Simulation summary

LDA predicts that alpha-cadmium(II) sulfate has an E$_{form}$ of -1.6 eV per atom. As measured, CdSO4 (Pmn21) has a formation enthalpy of -926.17 kJ/mol (298 K).
SevenNet-l3i5 (machine-learned potential) gives NiPtSi$_{2}$ in No. 31 an E$_{form}$ of -0.6 eV per atom.
PBEsol gives Heusler Co$_{2}$FeGe in No. 225 an E$_{form}$ of -0.2 eV per atom. Measurements on it find a formation enthalpy of -46.39 kJ/mol (powder, 298 K, high-temperature direct synthesis calorimetry).
r2SCAN+D3(BJ) gives a sheet of HfPtS2Se2 in Pm (1 layer) an E$_{form}$ of -0.9 eV per atom.
PBE gives SnPbCs$_{2}$I$_{6}$ in No. 123 an E$_{form}$ of -1.1 eV per atom.
PET-OMat-S (machine-learned potential) predicts that Al$_{4}$Tb in No. 74 has an E$_{form}$ of -0.4 eV per atom.
PBEsol gives a sheet of HfZrS4 in P2/m (1 layer) (remark: doubtful: it includes the strain energy of another functional's geometry) an E$_{form}$ of -1.6 eV per atom.
PET-OMat-S (machine-learned potential) gives Al$_{2}$EuSi$_{2}$ in No. 164 an E$_{form}$ of -0.4 eV per atom.
LDA predicts that In3Al3N4P2 in P3m1 (remark: doubtful: it includes the strain energy of another functional's geometry) has an E$_{form}$ of -0.4 eV per atom.
PBE gives CoCd$_{3}$S$_{4}$ in No. 38 an E$_{form}$ of -0.5 eV per atom.
MACE-MPA-0 (machine-learned potential) gives a 2D sheet of antimony(III) sulfide in No. 62 (1 monolayer) (remark: doubtful: it includes the strain energy of another functional's geometry) an E$_{form}$ of -0.2 eV per atom.
RPBE gives a 2D sheet of PbSiCTe in No. 160 (1 monolayer) (remark: doubtful: it includes the strain energy of another functional's geometry) an E$_{form}$ of 0.5 eV per atom.
PBE predicts that HfSnGe2O8 in Cm has an E$_{form}$ of -2.0 eV per atom.
PBE+D3 gives GaInNAs in No. 156 (remark: doubtful: it includes the strain energy of another functional's geometry) an E$_{form}$ of 0.2 eV per atom.
vdW-DF gives ilmenite-type LiNbO3 in R-3 (remark: doubtful: it includes the strain energy of another functional's geometry) an E$_{form}$ of -2.7 eV per atom. As measured, LiNbO3 (rhombohedral, R3c) has a formation enthalpy of -1342 kJ/mol, or -2.782 eV/atom (powder, 298 K, oxide melt solution calorimetry with thermochemical cycle).
PBE gives PdSeS in P212121 (remark: doubtful: it includes the strain energy of another functional's geometry) an E$_{form}$ of -0.2 eV per atom.